DFT results

HSE06@PBE run on ZrSnSe4 [I-4], +3% biaxial strain in the (110) plane finished: calculated band gap = 1.65 eV
HSE06 run on NbP [I4₁md], +1.5% biaxial strain in the (100) plane finished: calculated band gap = 0.00 eV [observed: unstrained NbP (non-centrosymmetric tetragonal, I41md): band gap 0 eV (metallic, no gap)]
PBE run on GeSe₂ [I4̄2d], +1.5% uniaxial strain along [001] finished: calculated band gap = 1.59 eV [observed: unstrained GeSe2 (amorphous): optical gap 2.18 eV (298 K, Tauc gap)]
HSE06@PBE run on NaZnAs [P4/nmm], +2.25% biaxial strain in the (001) plane finished: calculated band gap = 1.08 eV
HSE06 run on Pb₂Si₃C₅ [P3m1] finished: calculated band gap = 0.99 eV
HSEsol run on ZnIn₂S₂Se₂ [Cmm2] finished: calculated band gap = 1.97 eV
LDA run on In₃P₂As [Imm2], +4.5% uniaxial strain along [100], other dimensions held finished: calculated band gap = 0.00 eV
LDA run on Zn₂PH [P6̄m2], at 2 GPa finished: calculated band gap = 0.00 eV